Computed values

a MgBC(0001) slab [P-6m2] was studied in DFT (r2SCAN), where its workfunction equals 3.9 eV. Within r2SCAN0, SiO2 [Pm-3m] is found to have an atomic volume of 23 A^3/atom. When SiO2 (P3221) is measured, the volume is 12.56 Å³/atom (298 K, diffraction). LuBi12Sc11O48 [C2] was studied in r2SCANh, where its net spin moment equals 0.0 μB/atom. MgCu2-type LaAl2 was studied in DFT (r2SCAN), where its minimum over directions of the r2SCAN phonon-limited resistivity ρ at 300 K equals 50.14 μΩ cm, its ratio of the largest to the smallest principal resistivity calculated with r2SCAN equals 1.00, its ρph(77 K) from Ziman's formula with r2SCAN equals 8.04 μΩ cm, its r2SCAN phonon-limited TCR at 300 K equals 0.363 % per K, its r2SCAN Drude scattering time τ at 300 K equals 6.9 fs and its ħω_p (r²SCAN) equals 3.77 eV. Within r2SCAN+D4, Th2GeI2 [R-3m] is found to have a formation energy from the elements of -1.2 eV per atom. Within hybrid DFT (HSE06), Pr3SbO7 [Cmcm] (remark: 4f levels left out) is found to have a calculated band gap Eg of 4.5 eV. Within DFT (PBEsol), the (001) surface plane of cuprostibite (Cu2Sb) is found to have a workfunction of 4.5 eV. Within DFT (r2SCAN), TbTiO3 [Pnma] (remark: 4f levels left out) is found to have a calculated band gap Eg of 0.1 eV. Within DFT (r2SCAN), a Ta3W4(112) slab [I4/mmm] is found to have a surface energy σ of 3.4 J/m². Within r2SCAN+rVV10, AgCuCdSiSe4 [I-4] is found to have a net spin moment of 0.0 μB/atom. Within hybrid DFT (HSE06), KGe3As3 [Pnma] is found to have a calculated minimum direct band gap of 1.57 eV and a calculated electronic band gap Eg with SOC included of 1.51 eV. Nb3MoRu [Cmcm] was studied in DFT (r2SCAN), where its elongation of the Wulff polyhedron equals 1, its degree of flatness of the equilibrium particle shape equals 1, its mean specific surface energy of the Wulff polyhedron equals 2.763 J/m², its energy of formation for a particle 5 nanometres in size equals 0.108 eV per atom and its ECS sphericity equals 0.96.